Calculated properties

HfZrSn2Se8, sheet, +2.4% uniaxial strain in its plane, at right angles to a shortest lattice vector by MACE-MPA-0 (machine-learned potential) (remark: without LO-TO splitting) → top optical phonon 198 cm-1
Pb2TiSnO6 in P4/mmm, No. 123 by MACE-MPA-0 (machine-learned potential) (remark: without LO-TO splitting) → top optical phonon 704 cm-1
C15 HfZn2 by vdW-DF-cx (remark: without LO-TO splitting) → top optical phonon 289 cm-1
MgCdZnO3 in P3m1, +1.5% uniaxial strain along [1-100] by PBE (remark: without LO-TO splitting) → top optical phonon 504 cm-1
WSe2 (tungsten diselenide) in P63/mmc, No. 194, cell parameters taken from HfSe2 by rVV10 (remark: without LO-TO splitting) → top optical phonon 244 cm-1; vs observed: WSe2 (2H intrinsic bilayer, P63/mmc): highest zone-centre phonon = 309 cm⁻¹ (few layers, 2 layers, 300 K, micro-Raman spectroscopy)
InAlPSb in R3m, +2% biaxial strain in the (0001) plane, other dimensions held by PBEsol (remark: without LO-TO splitting) → top optical phonon 397 cm-1
zincite (zinc oxide) by rigid-ion Morse (force field) (remark: without LO-TO splitting) → top optical phonon 658 cm-1; vs observed: highest zone-centre phonon = 551.7 cm⁻¹ (single crystal, 10 K, inelastic neutron scattering)
hexagonal diamond silicon in P63/mmc, No. 194, ε = +2.4% along [0001], all other strain components zero by LDA (remark: without LO-TO splitting) → top optical phonon 500 cm-1; vs observed: unstrained Si (4-layer polytype, P63/mmc): highest zone-centre phonon = 516 cm⁻¹ (powder, Raman at room temperature)
HfO2 in P42/nmc, -1% biaxial strain in the (001) plane by CHGNet 0.3.0 (machine-learned potential) (remark: without LO-TO splitting) → top optical phonon 657 cm-1; vs observed: unstrained HfO2 (P21/c): highest zone-centre phonon = 773 cm⁻¹ (Raman scattering)
Sc2CH2 in I-4m2, No. 119 by PBEsol (remark: without LO-TO splitting) → top optical phonon 1656 cm-1
ordered Hf0.5Zr0.25Ti0.25O2 in P-42m, No. 111, +0.75% (001) biaxial strain by PBEsol (remark: without LO-TO splitting) → top optical phonon 723 cm-1
cobalt blue (CoAl2O4), +1.2% (001) biaxial strain by PET-OMat-S (machine-learned potential) (remark: without LO-TO splitting) → top optical phonon 735 cm-1; vs observed: unstrained CoAl2O4 (Fd-3m): highest zone-centre phonon = 755 cm⁻¹ (single crystal, Raman)